Calculated properties

Calculations on Mo₄NbTa (space group F-43m, cubic) with LDA (VWN) yield an electronic density of states near the Fermi level (within about 0.2 eV) of 1.176 states/eV per atom.
With revTPSS, we obtain for Ti2NbVSi4 (space group Pmmm) an electronic density of states near the Fermi level (within about 0.2 eV) of 0.547 states/eV per atom.
With LDA (VWN), we obtain for TaTiCN (space group P3m1, trigonal) an electronic density of states near the Fermi level (within about 0.2 eV) of 0.742 states/eV per atom and a mean Fermi speed of 2.606 10⁵ m/s.
Calculations on Sn₂InAg₅ (space group Pmm2, orthorhombic) (ε_biax = +2.4% in the (010) plane) with r²SCAN yield an electronic density of states near the Fermi level (within about 0.2 eV) of 0.284 states/eV per atom, an E_strained − E_unstrained of 6.937 meV atom⁻¹ and a mean in-plane stress σ_∥ (positive = tensile) of 2.206 GPa.
With PBEsol, we obtain for AlCd₃Au₃As (space group Pmm2, orthorhombic) an electronic density of states near the Fermi level (within about 0.2 eV) of 0.289 states/eV per atom.
With TPSS, we obtain for RuTiSr₂O₆ (space group I4/m, tetragonal) (remark: doubtful: the cells may be in different spin or electronic states, so their differences needn't come from the stated change) an electronic density of states near the Fermi level (within about 0.2 eV) of 0.220 states/eV per atom.
With PBEsol, we obtain for WRuO4 (space group Cmmm) (-2.25% biaxial strain in the (100) plane) an electronic density of states near the Fermi level (within about 0.2 eV) of 0.434 states/eV per atom, an E_strained − E_unstrained of 23.69 meV atom⁻¹ and a mean in-plane stress σ_∥ (positive = tensile) of -16.38 GPa.
Calculations on NbTaO₄ (space group Cmmm, orthorhombic) with PBEsol yield an electronic density of states near the Fermi level (within about 0.2 eV) of 0.473 states/eV per atom.
With PBE, we obtain for CdSb (space group P6₃mc, hexagonal) an electronic density of states near the Fermi level (within about 0.2 eV) of 0.519 states/eV per atom, a mean Fermi speed of 7.075 10⁵ m/s and a total-energy difference E − E_Pbca of 199.2 meV atom⁻¹.
Calculations on Zr₄HfCN₄ (space group R3m, rhombohedral) (ε_biax = -1.5% in the (0001) plane) with optB86b-vdW yield an electronic density of states near the Fermi level (within about 0.2 eV) of 0.312 states/eV per atom.
Calculations on CuI (space group Fm-3m, cubic) with PBE+D2 (remark: doubtful) yield an electronic density of states near the Fermi level (within about 0.2 eV) of 0.269 states/eV per atom.
Calculations on CaMnBi2 (space group P4/nmm) (+3% shear strain between [110] and [001]) with PBEsol (remark: not the ground state) yield an electronic density of states near the Fermi level (within about 0.2 eV) of 0.679 states/eV per atom, a near-E_F spin polarization of -17.76 % and a largest atomic spin magnetic moment of 3.646 μ_B. In experiments on CaMnBi2 (P4/nmm), the ordered moment is 3.73 μB (for Mn, at 10 K, by neutron diffraction, on a powder).
Calculations on W₃CrC₂N₂ (space group Fmm2, orthorhombic) (ε_biax = -1.2% in the (001) plane) with PBEsol yield an electronic density of states near the Fermi level (within about 0.2 eV) of 0.368 states/eV per atom, an E_strained − E_unstrained of 8.192 meV atom⁻¹ and a mean in-plane stress σ_∥ (positive = tensile) of -11.56 GPa.
Calculations on Sn4PbGe3 (space group Pm) (+2.25% shear strain between [010] and [001]) with PBE yield an electronic density of states near the Fermi level (within about 0.2 eV) of 0.106 states/eV per atom.
Calculations on CoTa₂ (space group I4/mcm, tetragonal) with PBEsol yield an electronic density of states near the Fermi level (within about 0.2 eV) of 0.877 states/eV per atom.
With PBEsol, we obtain for NiPdCoRu (space group Pmmm, orthorhombic) (ε_biax = +3% in the (001) plane) an electronic density of states near the Fermi level (within about 0.2 eV) of 1.452 states/eV per atom, a near-E_F spin polarization of -26.98 % and a largest atomic spin magnetic moment of 1.905 μ_B.